First-principles data

According to MACE-MPA-0 (machine-learned potential), Hf<sub>2</sub>TiRu<sub>4</sub>Al (No. 47) has a volume of 15.6 Å³ per atom.
According to r²SCAN, HoMn<sub>2</sub>Si<sub>2</sub> (No. 139) has a volume of 15.7 Å³ per atom. When HoMn2Si2 (I4/mmm) is measured, the volume is 15.93 Å³/atom (diffraction).
According to r²SCAN, Ag<sub>3</sub>Br<sub>5</sub> (No. 12) has a volume of 28.1 Å³ per atom.
At the HSE06 level, Na<sub>4</sub>BaAs<sub>2</sub> (No. 166) shows a volume of 27.0 Å³ per atom.
At the r2SCAN+rVV10 level, Cr5Fe3 (Cmmm) shows a volume of 11.3 Å³ per atom.
According to HSE06, Zn<sub>4</sub>InGaMg<sub>2</sub> (No. 2) has a volume of 18.5 Å³ per atom.
At the HSE06 level, MgZnO<sub>2</sub> (No. 129) shows a volume of 9.5 Å³ per atom.
According to MEAM (force field), CrFeCo<sub>2</sub> (No. 12) has a volume of 11.4 Å³ per atom.
According to HSE06, CuCdHgAlSe<sub>4</sub> (No. 82) has a volume of 25.2 Å³ per atom.
According to r2SCAN+rVV10, lutetium oxyfluoride (No. 166) has a volume of 12.2 Å³ per atom.
According to PET-OMAD-S (machine-learned potential), LaRhGa (No. 194) (remark: doubtful: it relaxed to a cell whose proportions differ from the given one's by over 8%) has a volume of 21.0 Å³ per atom.
At the EAM (force field) level, MgTi (No. 129) (remark: doubtful: it relaxed to a cell whose proportions differ from the given one's by over 8%) shows a volume of 20.1 Å³ per atom.
At the HISS level, orthorhombic iron tetraboride shows a volume of 6.9 Å³ per atom. In the lab, it shows a volume of 7.28 Å³/atom (diffraction).
According to r2SCAN+SOC, CaLaAl<sub>2</sub>Si<sub>2</sub> (No. 12) has a volume of 22.8 Å³ per atom.
At the SevenNet-l3i5 (machine-learned potential) level, CsKLi<sub>2</sub>Cd<sub>2</sub>O<sub>4</sub> (No. 8) shows a volume of 17.4 Å³ per atom.
According to r²SCAN, Si4C3Ge (Pm) has a volume of 12.4 Å³ per atom.
At the PET-OMat-S (machine-learned potential) level, BeAg2SiSe4 (I-4) shows a volume of 22.9 Å³ per atom.
According to PBEsol, SrIn<sub>5</sub> (No. 191) has a volume of 26.7 Å³ per atom.
According to r²SCAN, SrAg2SiTe3Se (P1) has a volume of 29.6 Å³ per atom.
According to PBEsol, Ba<sub>3</sub>CaAu<sub>2</sub>O<sub>4</sub>Cl<sub>2</sub> (No. 6) has a volume of 23.4 Å³ per atom.
According to r²SCAN, Zr<sub>2</sub>Ga (No. 140) has a volume of 20.4 Å³ per atom. Experimentally, it has a volume of 20.39 Å³/atom (diffraction).
At the r²SCAN level, Y<sub>3</sub>Si (No. 62) shows a volume of 28.0 Å³ per atom.
According to WC, CdInPSe (No. 160) has a volume of 27.0 Å³ per atom.
At the HSE06 level, BiAcLi2RbSb (C2/m, monoclinic) shows a volume of 32.8 Å³ per atom.